HSE06 hybrid DFT gives a (001)-oriented orthorhombic Au2NiLa surface (space group #63) (film thickness 11.2 Å) a vacuum work function of 4.28 eV.
vdW-DF-cx predicts that trigonal In8Co (space group #157) has a N(E) within ~0.4 eV of EF of 0.526 states/eV per atom.
r2SCAN+rVV10 gives a sheet of monoclinic PtSn2Hf2Se10 (space group #8) (number of layers: 1) an electron affinity (EA) of 4.89 eV.
r2SCAN meta-GGA predicts that a (11-20)-oriented rhombohedral NiPtSr2O6 surface (space group #148) (film thickness 8.3 Å) has a N(E) within ~0.2 eV of EF of 0.731 states/eV per atom.
PET-OMat-S (machine-learned potential) gives tetragonal PdMoTa2 (space group #123) a C44 of 74.28 GPa, a Poisson's ratio νH in the Hill approximation of 0.347, a longitudinal sound speed in the polycrystalline material of 4.630 km/s, a transverse acoustic velocity vT in polycrystalline form of 2.243 km/s and a ΘD (elastic) of 292.7 K.
r2SCAN meta-GGA predicts that a neutral Br monovacancy in rhombohedral SrKBr3 (space group #148) (30-site supercell, all Δμ = 0 relative to the elemental phases) has an E_form of 4.50 eV.
r2SCAN+SOC gives orthorhombic Nb5Ge (space group #65) a N(E) within ~0.4 eV of EF of 0.813 states/eV per atom.
GGA-PBEsol gives a (001)-oriented orthorhombic Al2NiTi surface (space group #63) (film thickness 15.6 Å) a surface formation energy of 2.35 J/m2.
In experiments on bulk UGe3 (Pm-3m), the band gap is 0 eV (a metal, no gap). PBEsol+SOC predicts that a (111)-oriented cubic UGe3 surface (space group #221) (film thickness 7.2 Å) has a theoretical energy band gap of 0.00 eV.
HSE06 hybrid DFT predicts that a neutral Sr monovacancy (next to 12 Al and 4 Sr) in trigonal ordered Sr0.75Ca0.25Al2 (space group #156) (36-site supercell, all Δμ = 0 relative to the elemental phases) (remark: doubtful: it includes the strain energy of another functional's geometry) has an E_form of 1.79 eV.
Experimentally, Fe3Ge (Pm-3m) has an ordered moment of 2.2 μB (for Fe, by magnetisation measurements). GGA-PBEsol gives D03 Fe3Ge a N(E) within ~0.4 eV of EF of 0.888 states/eV per atom, a spin polarisation of the electronic states near the Fermi level of -0.41 %, a maximum spin magnetic moment on a single atom of 2.522 μB, a MAE (positive for easy axis) of 0.000 meV/atom, a magneto-crystalline anisotropy energy (MAE) per volume (positive values favour an easy axis) of 0.000 MJ/m³ and an orbital moment of the most magnetic element of 0.031 μB.
HISS predicts that a sheet of monoclinic Sb6Se4Te5 (space group #12) (2 monolayers) has an electron affinity (EA) of 4.59 eV.